Simulation summary

With PET-MAD-S 1.6 (machine-learned potential), we obtain for Li2InAlS4 in I-4 an atomic volume of 21.3 Å3/atom.
Calculations on Li2VSe2 in P-4m2 (spin polarization neglected) with PBEsol yield a lattice constant a of 4.029 Å, a cell length c of 5.999 Å, a mass per unit volume of 3.799 g cm⁻³ and a mean nearest-neighbour distance of 2.473 Å.
Calculations on LiSc in P4/nmm (P4/nmm site ordering, fraction of unlike pairs = 17%) with PBE (remark: doubtful: it includes the strain energy of another functional's geometry) yield a formation enthalpy of 0.07 eV atom⁻¹.
Calculations on CaTaBiO6 in F-43m (on the lattice of CaTaNbO6) with PBEsol yield a mean nearest-neighbour distance of 2.020 Å and a mean distance d_avg of the 6 nearest atoms from the Bi site of 2.009 Å.
Calculations on Cs6OCl4 in R-3c (-2% biaxial strain parallel to (0001)) with PBE yield a lattice constant a of 13.28 Å, a cell length c of 17.11 Å, a mass per unit volume of 3.639 g cm⁻³, a mean nearest-neighbour distance of 3.101 Å, a distance from cesium to the closest atom in its first coordination shell of 2.863 Å and a largest Cs–ligand distance in the first coordination shell of 2.863 Å. Experiment gives unstrained Cs6OCl4 (R-3c) a = 13.247, c = 16.58 Å (diffraction).
Calculations on an isolated sheet of SnGeSSe (uniaxial Δa/a0 = +2% at fixed transverse dimensions, with a the shortest lattice vector) with HSE06@PBE yield a calculated minimum direct band gap of 1.619 eV.
With LDA, we obtain for a sheet of FeBi2Se4 (+3% biaxial strain in its plane) a mean nearest-neighbour distance of 2.738 Å, an out-of-plane distance between the outermost atoms of 9.571 Å, a distance from iron to the closest atom in its first coordination shell of 2.643 Å and a largest Fe–ligand distance in the first coordination shell of 2.643 Å.
With HSE06@PBE, we obtain for Zn2SSe in P63mc a calculated minimum direct band gap of 2.396 eV.
Calculations on BaSrTi2O6 in R3m (+2% biaxial strain parallel to (0001)) with PBEsol+SOC yield a calculated bandgap energy of 2.24 eV. In the lab, Ba0.5Sr0.5TiO3 (alloy, Pm-3m) shows an optical gap of 3.96 eV (film).
With PBEsol, we obtain for KAuS5 in Ibam (shear strain of +3.6% between the [010] and [001] directions) (remark: doubtful: the differences between the cells may be largely numerical noise or rounding) a CBM effective mass of 0.85 m₀.
Calculations on ZrSnTe4 in P2/m with PBE+D3(BJ) yield an atomic volume of 30.5 Å3/atom.
With PBEsol, we obtain for Cu2CdSnO4 in P-3m1 (shear strain of +3.6% between the [1-100] and [11-20] directions) (remark: doubtful) a mean density of states in a window of roughly ±0.2 eV centred on EF of 0.429 states/eV per atom.
Calculations on Sr2NbZrO6 in I4/m with optB88-vdW yield a mean density of states in a window of roughly ±0.2 eV centred on EF of 0.235 states/eV per atom.
With PBE+D3(BJ), we obtain for HfPtSe4 in P2/m (remark: without LO-TO splitting) a highest Γ-point phonon frequency of 224 cm^-1.
Calculations on NbW2Mo in P2/m (+2% biaxial strain parallel to (001)) with r²SCAN yield a mean density of states in a window of roughly ±0.2 eV centred on EF of 0.391 states/eV per atom, an average electron speed at the Fermi level of 7.766 10⁵ m/s, an elastic strain energy of 16.27 meV/atom and a mean in-plane stress (negative in compression) of 8.194 GPa.
With PBE, we obtain for Fe6CoPt in P4/mmm (-1.2% [110] uniaxial strain) a mean density of states in a window of roughly ±0.2 eV centred on EF of 0.610 states/eV per atom, a spin polarisation in the vicinity of the Fermi level of -45.23 %, a maximum atom-resolved spin moment of 2.749 μ_B, an elastic strain energy of 0.838 meV/atom and a uniaxial normal stress (compression negative) of -1.694 GPa.
Calculations on In2Te5 in I4/m with PBEsol yield a calculated bandgap energy of 0.73 eV.
Calculations on TaVO5 in I4mm (under 8 GPa) with PBEsol yield a lattice constant a of 5.046 Å, a cell length c of 8.780 Å, a mass per unit volume of 4.633 g cm⁻³, a mean nearest-neighbour distance of 1.764 Å, a distance from tantalum to the closest atom in its first coordination shell of 1.834 Å and a largest Ta–ligand distance in the first coordination shell of 1.894 Å.
Calculations on ZrSiS in P4/nmm with r²SCAN yield a lowest zone-center optical phonon frequency (negative if imaginary) of 133.2 cm^-1.
Calculations on CoNi2Cu4 in Imm2 (+0.75% [010] uniaxial strain) with EAM (force field) yield an atomic volume of 11.5 Å3/atom.
Calculations on SnGeSiO6 in P2 with PBEsol yield a calculated bandgap energy of 2.70 eV.
With PBEsol+SOC, we obtain for IrAgCuAl9 in P4mm a mean density of states in a window of roughly ±0.4 eV centred on EF of 0.344 states/eV per atom.
With PET-OMAD-S+D3(BJ) (machine-learned potential), we obtain for ZnGeN2 in R3m (-1% uniaxial strain along [0001]) a lowest zone-center optical phonon frequency (negative if imaginary) of 118.0 cm^-1.
Calculations on NaAgH2O2 in Pma2 with HSE06@PBE yield a calculated minimum direct band gap of 2.751 eV.